First-principles data

crystal, symmetry, case, lab value, functional, result
CoKO4Sn, "P2/m, monoclinic", -, -, r2SCAN+U, volume 14.1 Å³ per atom
BCuS2, "Pna2_1, orthorhombic", -, -, PBE, energy of formation -0.35 eV per atom
AgAuHg2O4, "P-1, triclinic", -, -, HSE06, calculated least direct gap 1.99 eV
AcBr3, "P6_3/m, hexagonal", temperature: 300, -, Boltzmann equation in PET-MAD (on a structure that the potential relaxed and DFT didn't), "mean lattice thermal conductivity at 300 K by the Boltzmann equation in a learned potential 1.00 W/(m K); lattice thermal conductivity in its best direction at 300 K by the Boltzmann equation in a learned potential 1.50 W/(m K); lattice thermal conductivity in its worst direction at 300 K by the Boltzmann equation in a learned potential 0.70 W/(m K); ratio of the best direction's lattice thermal conductivity to the worst's at 300 K by the Boltzmann equation in a learned potential 2.04; mean lattice thermal conductivity with one isotope of each element at 300 K by the Boltzmann equation in a learned potential 1.00 W/(m K); mean width of the phonons, as a share of their frequency, at 300 K by the Boltzmann equation in a learned potential 3.7 %"
LaLiO4Ti, "Ama2, orthorhombic", -, -, r²SCAN, net moment 0.00 μB per atom
GdRh3Se, Pm-3m, -, -, r²SCAN, net moment 0.00 μB per atom
LaPtBeH, P4/nmm, -, -, r²SCAN, energy of formation -0.81 eV per atom
EuHfO6Sb, "P312, trigonal", "U: 5, valence: 3", -, "r2SCAN+U, with Eu³⁺ and U = 5 eV", position of the highest filled 4f level by r2SCAN+U -3.7 eV; position of the lowest empty 4f level by r2SCAN+U 2.1 eV
kesterite CdCu2GeS4, "I-4, tetragonal", -, "CdCu2GeS4 (orthorhombic, Pmn21): band gap = 2.05 eV", r²SCAN, calculated band gap 0.79 eV
InLa3, "Pmmn, orthorhombic", -, InLa3 (Pm-3m): volume = 32.88 Å³/atom (diffraction), r²SCAN, volume 32.9 Å³ per atom
Rb2CuCoF6, Cmmm, -, -, PBEsol+DMFT at 600 K, "magnetic ions' share of the states at the poorer edge of the gap by DMFT, taken as 0 if there is no gap or a wide band sets it 47 %; mean lasting moment of the Co atoms by DMFT 2.9 μB"
Sc2ZnGa, Fm-3m, -, -, PBE, energy of formation -0.52 eV per atom
AgCl3F2K2, "P4/mmm, tetragonal", -, -, r²SCAN, net moment 0.00 μB per atom
CoFeSiTa, "F-43m, cubic", -, -, r²SCAN, energy of formation -0.37 eV per atom
Fr4Po2SeSn, "C2/c, monoclinic", -, -, r2SCAN+rVV10, energy of formation -0.94 eV per atom
CaF6Hf, "Fm-3m, cubic", -, -, r2SCAN0, calculated least direct gap 10.82 eV; density 3.62 g/cm³; energy above competing phases 26 meV/atom
La4O4SSe, "P2/m, monoclinic", -, -, PBE, net moment 0.00 μB per atom
InTaO4, Pnc2, -, -, r2SCANh, net moment 0.00 μB per atom
CaF2, "P-62m, hexagonal", -, "CaF2 (α, Fm-3m): formation enthalpy = -1220.2 kJ/mol (298 K)", PBE, energy of formation -3.85 eV per atom
SrTcAsF, P4/nmm, -, -, r²SCAN, density 6.27 g/cm³; energy above competing phases 0 meV/atom; cohesive energy 4.95 eV/atom; states at Fermi level 0.28 per eV per atom
CsI3Yb, "Pnma, orthorhombic", -, -, r2SCAN+rVV10, density 5.17 g/cm³; energy above competing phases 8 meV/atom; cohesive energy 3.25 eV/atom
LuSF, R-3m, -, -, r²SCAN, electronic permittivity by r2SCAN 4.56
ILa4Pb2, "I-42d, tetragonal", -, -, PBE, energy of formation -0.71 eV per atom
AgBiTe2, "R-3m, rhombohedral", -, "AgBiTe2 (rocksalt (B1), Fm-3m): band gap = 0.3 eV", HSE06, calculated least direct gap 1.31 eV
Bi2F2OSr2Ti2, "I4/mmm, tetragonal", -, -, PBEsol+DMFT at 600 K, "magnetic ions' share of the states at the poorer edge of the gap by DMFT, taken as 0 if there is no gap or a wide band sets it 0.0 %"
Ba2IrSe6Ta, "Pnnm, orthorhombic", -, -, PBEsol, net moment 0.00 μB per atom
InLaRh2, "Fm-3m, cubic", -, -, PBE, energy of formation -0.56 eV per atom
ZnSiF6, R-3, -, -, r²SCAN, volume 11.0 Å³ per atom
CH3BF2, "P2_1/m, monoclinic", -, -, HSE06, calculated band gap 9.05 eV
Rb3Au3Sb2, R-3m, -, -, PBE, density 6.45 g/cm³; energy above competing phases -77 meV/atom; cohesive energy 2.57 eV/atom
F6NaU, "Fm-3m, cubic", -, -, r²SCAN, energy of formation -3.67 eV per atom
CaMgTl2, "Fm-3m, cubic", -, -, r²SCAN, net moment 0.00 μB per atom